First-principles data

Q: What does r²SCAN give for cubic Laves phase Ir2La?
A: The V/N is 19 Å³ per atom.
Experiment gives it a volume of 18.92 Å³/atom (diffraction).